Simulation summary

## In$_3$Ag$_2$Au in Amm2, No. 38, +2% uniaxial strain along [100]
SevenNet-0 (machine-learned potential) results
volume per atom: 21 Å3/atom

## SnZrSr$_2$O$_6$ in Amm2, No. 38
PBE results
remark: doubtful
volume per atom: 14 Å3/atom

## dolomite-type MgB$_2$SnO$_6$
SevenNet-0 (machine-learned potential) results
volume per atom: 10 Å3/atom
lab value: volume 9.55 Å³/atom (diffraction)

## FeNiO2 in C2/m
PBEsol results
volume per atom: 9 Å3/atom

## HgZnSe2 in P3m1, P3m1 order with 38% unlike pairs
PET-OMAD-S+D3(BJ) (machine-learned potential) results
volume per atom: 25 Å3/atom

## ZrSi$_2$N$_4$ in P2$_1$/m, No. 11
PBEsol results
volume per atom: 12 Å3/atom

## InGa7P5As3 in Cm, -1% uniaxial strain along [010]
GFN1-xTB (tight binding) results
volume per atom: 23 Å3/atom

## R8 Sn in R$\bar{3}$, No. 148
r²SCAN results
volume per atom: 31 Å3/atom
lab value: Sn (I41/amd): volume 27.05 Å³/atom (diffraction)

## AlMn$_4$SrO$_7$ in Cmc2$_1$, No. 36
PBE+U results
volume per atom: 13 Å3/atom

## ZrHfN$_2$ in P3m1, No. 156
PET-OMAD-S (machine-learned potential) results
volume per atom: 12 Å3/atom

## ScF$_3$ in R$\bar{3}$c, No. 167
PET-MAD-S 1.6+D3(BJ) (machine-learned potential) results
volume per atom: 15 Å3/atom
lab value: ScF3 (Pm-3m): volume 16.15 Å³/atom (300 K, diffraction)

## Co$_2$RuNb in Pmm2, No. 25, -0.5% uniaxial strain along [100]
PBEsol results
volume per atom: 12 Å3/atom

## NiFe$_2$ in I4/mmm, No. 139, at 4.5 GPa
PBE results
volume per atom: 11 Å3/atom

## MoWSSe$_3$ in P3m1, No. 156, -0.75% biaxial strain in the (0001) plane
GFN1-xTB (tight binding) results
volume per atom: 19 Å3/atom

## Li4ZnCd3As4 in P-43m, at 6 GPa
PBE results
volume per atom: 18 Å3/atom

## NbTaAsP in Imm2, No. 44
MACE-MPA-0 (machine-learned potential) results
volume per atom: 17 Å3/atom